Simulation summary

## triclinic C₆H₁₆Cu₂N₂O₁₂ (space group P-1)
HSE06+D3(BJ) results
V/N: 9.2 A^3/atom
experiment: volume = 9.22 Å³/atom (293 K, diffraction)

## Hf2CoRh (space group P4/mmm)
DFT (LDA) results
V/N: 15.5 A^3/atom

## TiPtS4 (space group P-3m1)
r2SCAN+rVV10 results
V/N: 19.3 A^3/atom

## In5GaAlP7 (space group R3m), +1.2% biaxial strain in the (0001) plane
PET-OMat-S (machine-learned potential) results
V/N: 25.2 A^3/atom

## α-cristobalite germanium(IV) oxide, uniaxial [110] strain of -2.4%
MACE-MPA-0 (machine-learned potential) results
V/N: 15.9 A^3/atom
experiment: unstrained GeO2 (P42/mnm): volume = 9.20 Å³/atom (diffraction)

## cubic krypton (space group Fm-3m)
r2SCAN+D3(BJ) results
V/N: 46.3 A^3/atom

## Zr2S3 (space group C2/m), -0.75% uniaxial strain along [100]
DFT (r2SCAN) results
V/N: 20.4 A^3/atom

## trigonal AsIn₄NP₂ (space group P3m1)
optPBE-vdW results
V/N: 24.8 A^3/atom

## WVTe4 (space group Cm)
rVV10 results
V/N: 26.0 A^3/atom

## Ru8Cu (space group I4/mmm)
PET-OMat-S (machine-learned potential) results
V/N: 13.7 A^3/atom

## tetragonal gallium bismide (space group I4/m), P = 3 GPa
PET-OMat-S (machine-learned potential) results
V/N: 25.5 A^3/atom

## Mn2CuGa (space group P4/mmm)
DFT (PBEsol) results
V/N: 12.4 A^3/atom